Simulation summary

Crystal; Space group; System; Functional; Remark; Result; observed
MnCo3PbGa3; R3, #146; -; MACE-MPA-0 (machine-learned potential); doubtful: it relaxed to a cell whose proportions differ from the given one's by over 8%; atomic volume 15 Å³/atom; -
cubic BaZrO3; Pm-3m; -2% biaxial strain in the (111) plane; HSE06@PBE; -; calculated E_g 4.9 eV; unstrained BaZrO3 (cubic perovskite, Pm-3m): band gap 5.3 eV
MoSeTe; -; nanosheet, in-plane ε_xx = ε_yy = -2.4%; PBEsol; -; "energy relative to the unstrained structure 16.32 meV per atom; avg. in-plane σ_2D (tension > 0) -3.381 N/m"; -
SrHgPBr; Pmm2, #25; uniaxial strain ∥ [010]: +2%; MACE-MPA-0+D3(BJ) (machine-learned potential); -; atomic volume 31 Å³/atom; -
chalcopyrite AgGaS2; I-42d; -; PET-MAD-S 1.6 (machine-learned potential); -; "Voigt–Reuss–Hill shear modulus 19.78 GPa; E_Hill 53.64 GPa; stiffness matrix element C11 84.09 GPa; stiffness matrix element C12 56.05 GPa; stiffness matrix element C13 53.39 GPa; stiffness matrix element C33 69.92 GPa"; shear modulus 19 GPa, Young's modulus 52 GPa, C11 86.5 GPa (chalcopyrite), C12 58.4 GPa (tetragonal, single crystal, 298 K), C13 59.2 GPa (chalcopyrite, Brillouin scattering), C33 75.8 GPa (chalcopyrite, Brillouin scattering)
Al2SeS; P-6m2; -1.5% biaxial strain in the (0001) plane; r²SCAN+rVV10; -; atomic volume 23 Å³/atom; -
MnFeCo2; Imm2, #44; +1.2% biaxial strain parallel to (001); PBEsol; -; net magnetic moment μ 2.2 μ_B/atom; -
ScCu2; I4/mmm, #139; -; PBEsol; -; frequency of the lowest Γ-point optical mode (negative values denote imaginary frequencies) 163.8 cm-1; -
Fe4PtNi3; Cmmm, #65; -; PBE; -; net magnetic moment μ 1.6 μ_B/atom; -
bcc iron; -; -; LDA; -; net magnetic moment μ 2.0 μ_B/atom; saturation moment per atom 2.22 μB (bulk)
BaPbZr2O6; Pmm2, #25; uniaxial strain ∥ [010]: +1%; r2SCAN; -; calculated smallest valence-to-conduction band gap at the same k-point 4.100 eV; -
ScInAlN3; P-3m1, #164; P-3m1 chemical order, 17% hetero-pairs; PBEsol; -; "polycrystalline transverse sound velocity 4.761 km s⁻¹; Debye characteristic temperature from elastic data 713.7 K"; -
Na2FeSnO4; Pmn21, #31; -; PBE+U; -; "length of lattice vector a 6.899 Å; lattice parameter b 6.360 Å; lattice constant c 5.648 Å"; -
BiSbTe3; R3m, #160; -; r²SCAN+rVV10; -; calculated E_g 0.2 eV; -
CsLiCdF4; P4/mmm, #123; lattice fixed to that of CsLiZnF4; HSEsol; -; calculated smallest valence-to-conduction band gap at the same k-point 6.247 eV; -
ordered Pt2Ge0.25Si0.75; P2/m, #10; -; PBE; -; formation energy per atom -0.6 eV/atom; -
alpha-boron; -; under biaxial strain of -2.4% in the (10-10) plane, other dimensions fixed; LDA; -; calculated smallest valence-to-conduction band gap at the same k-point 1.611 eV; B (amorphous): smallest direct gap 1.38 eV (film, from spectral dependence of imaginary permittivity, optical constants)
niobium dioxide; -; nanosheet; PBEsol; -; mean density of states in a window of roughly ±0.2 eV centred on E_F 0.747 states/eV per atom; -
Ga5AlSb6; P3m1, #156; -; PBE; -; calculated E_g 0.0 eV; -
Zr3RuN4; P-6m2, #187; -; RPBE; -; mean density of states in a window of roughly ±0.2 eV centred on E_F 0.551 states/eV per atom; -
KYCoO3; Imm2, #44; -; BLYP; -; net magnetic moment μ 0.2 μ_B/atom; -
Bi2GaSbTe6; -; nanosheet, lattice fixed to that of Bi2InSbTe6; PBE; -; EA 4.5 eV; -
ordered Sc0.5Ga0.5N; P3m1, #156; +1.5% biaxial strain parallel to (11-20); PBEsol; without LO-TO splitting; highest Γ-point phonon frequency 608 cm-1; -
NbWS3Se; C2/m, #12; under biaxial strain of +1.5% in the (100) plane, other dimensions fixed; PBE+D3(BJ); -; "mean nearest-neighbour distance 2.450 Å; d_min(Se–first shell) 2.553 Å; maximum first-shell bond length around selenium 2.584 Å"; -